| Compound | Symmetry | Case | experiment | Theory | Remark | Result |
|---|---|---|---|---|---|---|
| hexagonal WSe2 | P-6m2, #187 | under an applied pressure of 4 GPa | WSe2 (2H (Bernal-stacked) bilayer, P63/mmc): hole mass 0.38 m_e (few layers, 2 layers, scanning SET compressibility) | GFN1-xTB (tight binding) | doubtful | harmonic mean of the directional hole effective masses 0.736 m_0 |
| trigonal Ga4TeSe2S | P3m1, #156 | - | - | PBEsol+D3(BJ) | - | harmonic mean of the directional hole effective masses 0.255 m_0 |
| Sn4Se5S3 | Pm | - | - | optB86b-vdW | - | harmonic mean of the directional hole effective masses 0.586 m_0 |
| InAl3P3Sb | Pmm2 | -1% uniaxial strain along [001] | - | rev-vdW-DF2 | - | harmonic mean of the directional hole effective masses 0.250 m_0 |
| tetragonal Sc2GaAlN4 | P4mm, #99 | - | - | DFT-PBEsol | doubtful: the gap is so narrow that the bands may be inverted | harmonic mean of the directional hole effective masses 0.364 m_0 |
| trigonal MgAl2SnO6 | P-3m1, #164 | - | - | r2SCAN+D3(BJ) | - | harmonic mean of the directional hole effective masses 1.320 m_0; median photon energy of the optical transitions 10.77 eV |
| monoclinic SrH4O2Br2 | C2/m, #12 | - | - | DFT-PBEsol | doubtful | harmonic mean of the directional hole effective masses 1.902 m_0 |
| Ba2SrZr2SnO9 | P-3m1 | - | - | DFT-PBEsol | doubtful | harmonic mean of the directional hole effective masses 1.181 m_0 |
| CaTiN2O8 | P-3 | - | - | LDA+U | - | harmonic mean of the directional hole effective masses 1.595 m_0 |
| monoclinic Pb3STeSe | C2/m, #12 | -1.2% equibiaxial strain in (100) | - | r2SCAN+rVV10 | - | harmonic mean of the directional hole effective masses 0.128 m_0; total energy per atom referenced to zero strain 1.803 meV atom⁻¹; direction-averaged in-plane stress σip (positive for tension) -0.822 GPa |
| monoclinic ordered ZnS0.5Se0.5 | Cm, #8 | - | - | DFT-r2SCAN | - | harmonic mean of the directional hole effective masses 0.405 m_0 |
| MgSe | R-3m | - | - | rev-vdW-DF2 | - | harmonic mean of the directional hole effective masses 0.883 m_0 |
| monoclinic LiAgPb2S3 | Cm, #8 | - | - | WC | - | harmonic mean of the directional hole effective masses 0.574 m_0 |
| triclinic C4H20B4F2N2O6 | P-1, #2 | under an applied pressure of 3 GPa | - | r2SCAN+D3(BJ)-ATM+SOC | doubtful | harmonic mean of the directional hole effective masses 5.603 m_0 |
| monoclinic C18H8N4O2 | C2/m, #12 | under an applied pressure of 6 GPa | - | HSE06+D3 | doubtful | harmonic mean of the directional hole effective masses 1.060 m_0 |
| orthorhombic SiI3F | Pnma, #62 | under an applied pressure of 4.5 GPa | - | HSE06+D3(BJ) | doubtful | harmonic mean of the directional hole effective masses 0.740 m_0 |
| orthorhombic HgO | - | +1.5% uniaxial deformation along [100], cell otherwise fixed | - | PBEsol+D3(BJ) | doubtful: it relaxed to a cell whose proportions differ from the given one's by over 8% | harmonic mean of the directional hole effective masses 1.628 m_0; total energy per atom referenced to zero strain 1.471 meV atom⁻¹; axial stress under uniaxial loading (tensile positive) 2.096 GPa |
| Sr4SbNBr2 | P21/m | - | - | DFT-r2SCAN | - | harmonic mean of the directional hole effective masses 0.487 m_0 |
| monoclinic C6F4Cl2 | P2_1/c, #14 | - | - | optB88-vdW | doubtful | harmonic mean of the directional hole effective masses 5.236 m_0 |
| tetragonal CSe2 | P4_2/mnm, #136 | - | - | r2SCAN+D3(BJ) | doubtful | harmonic mean of the directional hole effective masses 1.124 m_0 |
| tetragonal MgPb4SSe4 | I4/m, #87 | -1% equibiaxial strain in (001) | - | DFT-PBEsol | - | harmonic mean of the directional hole effective masses 0.171 m_0; total energy per atom referenced to zero strain 2.747 meV atom⁻¹; direction-averaged in-plane stress σip (positive for tension) -1.603 GPa |
| tetragonal MgC2 | P4_2/mnm, #136 | (100) plane strained biaxially by +3%, remaining dimensions unchanged | - | DFT-HSE06 | doubtful | harmonic mean of the directional hole effective masses 1.345 m_0 |
| rhombohedral Ag6AsPS6 | R3, #146 | under an applied pressure of 0.5 GPa | - | vdW-DF2 | - | harmonic mean of the directional hole effective masses 0.765 m_0 |
| triclinic C8H16N2O8S2 | P-1, #2 | under an applied pressure of 4.5 GPa | - | rVV10 | doubtful | harmonic mean of the directional hole effective masses 6.012 m_0 |